First-principles data

We ran r²SCAN+rVV10 on a Cu₂ZrS₃(0 0 1) slab in C2/m, no. 12 (12.8 Å thick film) and found that its valence band maximum below the vacuum level is 4.78 eV. We ran r²SCAN+D3(BJ) on BaSeS in P2₁/m, no. 11 and found that its lattice parameter a is 4.364 angstrom, its lattice constant b is 4.360 angstrom, its c-axis length is 9.765 angstrom, its theoretical density is 4.554 g/cm³, its average nearest-neighbor distance is 2.586 angstrom and its mean nearest-neighbor distance dNN(Se) is 2.272 angstrom. We ran DD-r²SCANH on As_Te (site 2 of 2) in Mg₂Cd₂STe₃ in C2, no. 5 (1-in-12 replacement) and found that its calculated electronic gap between occupied and empty levels is 1.287 eV, its total spin magnetic moment of the cell is 1 μB and its maximum atom-resolved spin moment is 0.463 μB. We ran BEEF-vdW on Ti₃MoCo₂Ge₃ in Amm2, no. 38 and found that its calculated E_gap is 0.00 eV. We ran PBEsol on V₃WCr in C2/m, no. 12 and found that its calculated E_gap is 0.00 eV. We ran HISS+SOC on a sheet of ZrSn2S6 in P-31m (1 layer) and found that its calculated Eg^dir is 2.426 eV. We ran PBEsol on Ba2SrZr2PbO9 in P-3m1 and found that its E_form is -2.87 eV per atom. We ran r²SCAN+rVV10 on Ca_Na in NaAcPb₂S₄ in I4/mmm, no. 139 (1-in-4 replacement) and found that its calculated widest gap in the density of states around EF is 1.132 eV and its calculated electronic gap between occupied and empty levels is 0.000 eV. When Ga₇AlSe₅S₃ in P3m1, no. 156 is calculated with r²SCAN0, the calculated widest gap in the density of states around EF is 2.816 eV and the calculated electronic gap between occupied and empty levels is 2.816 eV. We ran PBEsol on a MgLaZnIn(1 1 0) slab in F4̄3m, no. 216 (12.8 Å thick film) and found that its surface energy γ is 0.87 J/m^2. We ran r2SCAN on neutral V_Ge (site 2 of 4) in Ti₄Pt₃NiGe₄ in R3m, no. 160 (36-atom host supercell) and found that its total spin magnetic moment of the cell is 2 μB and its maximum atom-resolved spin moment is 0.258 μB. We ran HSE06 on Pt_Pd (next to 2 Al, 7 Pd and 4 Sc) in Sc₂Pd₅Al in Pbam, no. 55 (1-in-20 replacement) (remark: doubtful: it includes the strain energy of another functional's geometry) and found that its substitution energy is -0.51 eV. When BaSnPbTe₃ in C2/m, no. 12 is calculated with r2SCAN, the harmonic mean of the directional hole effective masses is 0.311 mₑ and the alloy formation enthalpy from the P3̄m1 parent compounds BaPb₂Te₃ and BaSn₂Te₃ is 1.379 meV per atom. We ran r2SCAN on LaAl₄ in I4/mmm, no. 139 and found that its lattice parameter a is 4.352 angstrom and its c-axis length is 11.20 angstrom. In the lab, it shows a = 4.42, c = 10.21 Å (D1_3). We ran PBEsol on Ag substituting for Hf in HfSiO4 in I41/amd (1 in 6) and found that its substitution energy is 14.17 eV. We ran r2SCAN on the (010) surface of Ge3SSeTe in Cm (4.0 Å film) and found that its electron affinity is 3.89 eV. We ran PET-OMat-S (machine-learned potential) on a Zr₅Ti₄Ir₄(1 1 0) slab in I4/m, no. 87 (22.4 Å thick film) and found that its surface energy γ is 1.90 J/m^2. When delafossite AgInO2 in R-3m is calculated with HISS, the calculated widest gap in the density of states around EF is 2.514 eV and the calculated electronic gap between occupied and empty levels is 2.514 eV. Experimentally, it has a band gap of 2.05 eV (3-layer polytype, powder, diffuse reflectance). When neutral V_K in KTaN₂ in I4̄2d, no. 122 (32-atom host supercell) is calculated with HSE06 (remark: doubtful), the total spin magnetic moment of the cell is 0.500 μB and the maximum atom-resolved spin moment is 0.079 μB. When Ta₅WCN₅ in Pm, no. 6 is calculated with HISS, the density of electronic states g(E) within roughly 0.4 eV on either side of the Fermi level is 0.094 states/eV per atom. We ran r2SCAN on CoRhPtAl₄ in C2/m, no. 12 and found that its V/N is 14.1 Å³/atom. We ran PBEsol on Ag substituting for Ti in Ti2TaNbCo12 in P4/mmm (1 in 4) and found that its substitution energy is 3.88 eV. We ran PBEsol on Si_As (next to 4 In) in In₃AlP₂As₂ in P3m1, no. 156 (1-in-8 replacement) and found that its calculated electronic gap between occupied and empty levels is 0.000 eV. We ran LDA on Ag_Zn in Sc₄ZrZn in P4/mmm, no. 123 (1-in-4 replacement) (remark: doubtful: it includes the strain energy of another functional's geometry) and found that its substitution energy is 0.33 eV. When a free-standing 2D crystal of PtSn₂Nb₂S₁₀ in Cm, no. 8 (2-layer) is calculated with rVV10, the calculated Eg^dir is 0.380 eV. When As substituting for Se in Cd2ZnSeTe2 in Cm (1 in 6) is calculated with r2SCAN, the substitution energy is 1.94 eV. We ran r2SCAN on HfSc2Ru4In in C2/m and found that its lattice parameter a is 7.864 angstrom, its lattice constant b is 4.535 angstrom, its c-axis length is 7.815 angstrom, its theoretical density is 9.961 g/cm³, its average nearest-neighbor distance is 2.738 angstrom and its Hf–neighbour distance averaged over the 8 closest atoms is 2.754 angstrom. When In₂SnTe in I4̄2d, no. 122 is calculated with PBEsol, the lattice parameter a is 6.648 angstrom and the c-axis length is 13.06 angstrom. We ran BEEF-vdW on a FeIr₂Rh(1 0 0) slab in I4̄m2, no. 119 (5.6 Å thick film) (remark: doubtful: it includes the strain energy of another functional's geometry) and found that its surface energy γ is 2.64 J/m^2. We ran HSE06 on a neutral C interstitial in Y6CSe5 in C2/m (36-atom cell, from the pure elements) (remark: doubtful: it includes the strain energy of another functional's geometry) and found that its formation energy E_f is -0.55 eV. We ran HISS on BaAgIn₆ in P4/mmm, no. 123 and found that its density of electronic states g(E) within roughly 0.4 eV on either side of the Fermi level is 0.281 states/eV per atom. When the (10-10) surface of TaFeB in P-62m (20.5 Å film) is calculated with PBEsol (remark: doubtful: the cells may be in different spin or electronic states, so their differences needn't come from the stated change), the shortest interatomic contact is 2.092 angstrom.